In$_{3}$Al$_{3}$P$_{2}$As$_{4}$ [P3m1, trigonal]
functional: DFT (r2SCAN)
electron effective mass: 0.09 mₑ

InAl2SeS2 [C2/m]
functional: r2SCAN+D3(BJ)
orientationally averaged effective hole mass (harmonic average): 1.445 mₑ
maximum zone-centre vibrational frequency of the computational cell: 479.1 cm^-1
enthalpy of mixing ΔH$_{mix}$ from the C2/m end members InAl$_{2}$S$_{3}$ and InAl$_{2}$Se$_{3}$: -4.237 meV per atom

Y$_{2}$VFeO$_{2}$Se$_{4}$ [C2/m, monoclinic]
functional: AM05
DOS near E$_{F}$ (about ±0.4 eV): 0.707 states/eV per atom
spin polarization near the Fermi level: -0.77 %
largest atomic spin magnetic moment: 1.656 μB

Ti2VSi2 [P4/mbm]
functional: DFT-PBEsol
300 K lattice-scattering resistivity in the basal plane: 23.67 μΩ·cm
300 K lattice-scattering resistivity along c: 23.54 μΩ·cm
electron-phonon coupling strength λ: 0.234
electron mean free path at room temperature: 7.974 nm

TiZrHfS2Se4 [Cm]
functional: PBEsol+DMFT
largest persistent d-electron local moment in the paramagnet: 0.051 μB
largest instantaneous d-shell moment m$_{inst}$: 1.448 μB

TaCu$_{3}$ [Fm$\bar{3}$m, cubic]
functional: DFT-PBEsol
VRH Poisson's ratio: 0.378

RbCdYF6 [P312]
functional: DFT-PBEsol
remark: without LO-TO splitting
highest optical phonon frequency at Γ: 445 cm^-1

BaGaAlSe4 [P4/nbm]
functional: DFT (r2SCAN)
remark: without LO-TO splitting
highest optical phonon frequency at Γ: 397 cm^-1

RbHgBiBr$_{5}$Cl [P1, triclinic]
functional: DFT-PBEsol
electron effective mass: 0.75 mₑ

WSe2 [P42/mnm]
functional: DFT (r2SCAN)
mean atomic volume: 21 Å³ per atom
experiment: WSe2 (P63/mmc): volume 20.15 Å³/atom (diffraction)

Hf$_{2}$Ni$_{2}$AlSb [I$\bar{4}$2d, tetragonal]
functional: SCAN
remark: doubtful: it includes the strain energy of another functional's geometry
ΔH$_{f}$: -0.8 eV per atom

RuAl$_{2}$ [I4/mmm, tetragonal], uniaxially strained by +2.25% along [001]
functional: N12
mean atomic volume: 14 Å³ per atom

SnWMoSe$_{6}$ [Cm, monoclinic]
functional: DFT (r2SCAN)
remark: doubtful: it includes the strain energy of another functional's geometry
ΔH$_{f}$: -0.4 eV per atom

InGaAl2P2Sb2 [P2, monoclinic], -1.2% biaxial strain in the (001) plane
functional: PET-OMat-S (machine-learned potential)
frequency of the lowest Γ-point optical mode (negative values denote imaginary frequencies): 52.64 cm^-1

CsTlAg$_{2}$Br$_{3}$Cl [P1, triclinic]
functional: SOGGA
remark: doubtful: it includes the strain energy of another functional's geometry
ΔH$_{f}$: -0.8 eV per atom

BaCaLa$_{2}$Rh [P4/mmm, tetragonal]
functional: PET-OMAD-S (machine-learned potential)
frequency of the lowest Γ-point optical mode (negative values denote imaginary frequencies): 31.77 cm^-1

AlScIn$_{2}$N$_{4}$ [Cm, monoclinic]
functional: PET-OMAD-S (machine-learned potential)
mean atomic volume: 11 Å³ per atom

Ba$_{2}$AlGeP [P2$_{1}$/m, monoclinic]
functional: DFT-PBEsol
Hill shear modulus: 16.78 GPa
isotropic Young's modulus in the Voigt–Reuss–Hill (VRH) scheme: 43.57 GPa
VRH Poisson's ratio: 0.298
longitudinal wave speed c$_{L}$ in a polycrystal: 3.571 km/s
S-wave velocity of the polycrystalline material: 1.915 km/s
θ$_{D}$ from elastic constants: 206.3 K

ZrTiCu [P4/nmm]
functional: r2SCAN-L
mean atomic volume: 17 Å³ per atom

HfPt$_{2}$Ga [P6$_{3}$/mmc, hexagonal], +1.5% (11$\bar{2}$0) biaxial strain, out-of-plane dimension fixed
functional: SCAN+rVV10
DOS near E$_{F}$ (about ±0.2 eV): 0.360 states/eV per atom
E(ε) − E(0): 11.38 meV per atom
average in-plane stress (tensile positive): 6.947 GPa

BaMg2Au2 [I4/mmm]
functional: DFT (r2SCAN)
DOS near E$_{F}$ (about ±0.2 eV): 0.441 states/eV per atom

YAu2Ga3 [P6/mmm]
functional: AM05
DOS near E$_{F}$ (about ±0.2 eV): 0.296 states/eV per atom

K$_{2}$LiP [R3m, rhombohedral]
functional: DFT (LDA)
mean atomic volume: 26 Å³ per atom

CsZnSbBr$_{5}$Cl [P1, triclinic]
functional: hybrid DFT (HSE06)
remark: doubtful: it includes the strain energy of another functional's geometry
enthalpy of mixing ΔH$_{mix}$ from the P312 end members CsZnSbCl$_{6}$ and CsZnSbBr$_{6}$: 0.029 meV per atom

NbPt3 [Pm-3m]
functional: SCAN
DOS near E$_{F}$ (about ±0.2 eV): 1.246 states/eV per atom
average electron speed at the Fermi level: 2.627 10⁵ m/s

AgCu$_{2}$VSe$_{4}$ [P$\bar{4}$2m, tetragonal]
functional: DFT (r2SCAN)
orientationally averaged effective hole mass (harmonic average): 0.644 mₑ

monoclinic BaBiO$_{3}$ [C2/m, monoclinic], (001)-plane biaxial strain: -1%
functional: SevenNet-l3i5 (machine-learned potential)
frequency of the lowest Γ-point optical mode (negative values denote imaginary frequencies): 55.56 cm^-1

Ba$_{2}$SrSc [Pmmm, orthorhombic]
functional: DFT (LDA)
remark: without LO-TO splitting
highest optical phonon frequency at Γ: 128 cm^-1

H2As2ZrO6 [P-3]
functional: SevenNet-0+D3(BJ) (machine-learned potential)
ΔH$_{f}$: -1.5 eV per atom

tetragonal SiS2 [I-42d], +1% uniaxial strain along [100]
functional: DFT (r2SCAN)
E(ε) − E(0): 0.203 meV per atom
σ (uniaxial, tension positive): 0.369 GPa

corundum-type V$_{2}$O$_{3}$, +2.4% uniaxial deformation along [0001], cell otherwise fixed
functional: DFT-PBEsol
magnetization M: 0.4 μB/atom

LiLuC [F-43m], on the lattice of LiScC
functional: DFT (r2SCAN)
mean nearest-neighbour distance: 2.303 Å
average distance from the Lu site to its 4 nearest neighbors: 2.303 Å